DFT results

formula  space group  system  measured  functional  remark  result
K3NbO8  I-42m  -  -  DFT-LDA  -  calculated band gap 2.71 eV
rhombohedral ScInB₂O₆  R3̄  uniaxial strain ε = +2.4% along [11̄00]  -  DFT (PBEsol)  -  lattice parameter along the a axis 4.891 Å; unit-cell edge length c 15.17 Å; mass per unit volume 4.468 g/cc; mean distance to the closest neighbouring atom 1.536 Å; shortest In–neighbor distance in the first coordination shell 2.172 Å; longest In bond length in the first coordination shell 2.203 Å
trigonal HfZrTiN₃  P3m1  -1.5% (0001) biaxial strain  -  DFT (PBEsol)  -  strain along the (0001) plane normal 1.328 %
paraelectric lithium tantalate  -  -  -  DFT (PBEsol)  doubtful  effective mass of electrons 0.62 m_0
rhombohedral ordered GaP₀.₂As₀.₈  R3m  -  -  DFT (PBEsol)  -  softest optical mode frequency at q = 0 (negative if unstable) 44.23 cm⁻¹
Ga4AlP3As2  Cm  -  -  PET-OMAD-S (machine-learned potential)  -  incompressibility 73 GPa
CdCl2  -  sheet  -  DFT (PBE)  -  calculated band gap 3.90 eV
tetragonal Al₂CoNi  P4/mmm  -  -  DFT (PBE)  doubtful: it includes the strain energy of another functional's geometry  formation energy per atom -0.60 eV per atom
AlPN₂  -  2D sheet, strained +0.8% along both in-plane axes  -  PET-OMat-S+D3(BJ) (machine-learned potential)  -  elastic strain energy 2.284 meV per atom; mean in-plane 2D stress (positive = tensile) 2.417 N/m
Ni2In-type rubidium sulfide  -  -  -  DFT (PBEsol)  -  calculated band gap 2.04 eV
trigonal LiMn₆Ag₂F₁₈  P321  -  -  r2SCAN meta-GGA  -  max. atomic spin moment m_s 4.520 Bohr magnetons
monoclinic SnCl₄ (tin tetrachloride)  P2/c  -  -  DFT-LDA  -  atomic volume 24.7 A^3/atom
tetragonal ordered Hf₀.₅Zr₀.₅Ge₀.₅Si₀.₅O₄  I4̄  -0.8% (001) biaxial strain  -  HSE06@PBE  -  calculated smallest valence-to-conduction band gap at the same k-point 6.404 eV
orthorhombic ZrTaCo₆Al₄  Pmm2  -  -  PET-OMat-S (machine-learned potential)  without LO-TO splitting  highest optical phonon frequency at Γ 355 cm⁻¹
orthorhombic NbOTe  Cmmm  -  -  r2SCAN meta-GGA  doubtful: it includes the strain energy of another functional's geometry  formation energy per atom -1.34 eV per atom
orthorhombic YGe₃  Cmcm  -1% (001) biaxial strain  -  PET-MAD-S 1.6 (machine-learned potential)  -  atomic volume 20.3 A^3/atom
hexagonal MgLi₃  P6₃/mmc  -  -  DFT (PBE)  -  atomic volume 20.2 A^3/atom
trigonal Hg₃Zn₃S₅Se  P3m1  -  -  DFT (PBEsol)  doubtful: the gap is so narrow that the bands may be inverted  m_h* (harmonic average over directions) 0.123 m_0
InAlN2  P-4m2  -  -  DFT (PBEsol)  doubtful  total (electronic + ionic) dielectric constant 10.9
monoclinic ordered GaAs₀.₆Sb₀.₄  Cm  -  -  MACE-MPA-0 (machine-learned potential)  -  atomic volume 26.0 A^3/atom
K2CdSe2O6  R-3m  -  band gap 4.77 eV (powder, UV-vis diffuse reflectance)  DFT-LDA  -  calculated band gap 3.71 eV
orthorhombic ordered Zr₀.₅Ti₀.₅N  Cmmm  -0.5% (010) biaxial strain  -  DFT (PBEsol)  -  DOS within ~0.4 eV of E_F 0.375 states/eV per atom; elastic strain energy 0.953 meV per atom; mean biaxial stress (tension positive) -2.765 GPa
In2TeSe  R3m  -  -  PET-OMAD-S+D3(BJ) (machine-learned potential)  -  formation energy per atom -0.30 eV per atom
cubic lanthanum cobaltite  Pm3̄m  at 3 gigapascals  -  rSCAN  -  max. atomic spin moment m_s 0.000 Bohr magnetons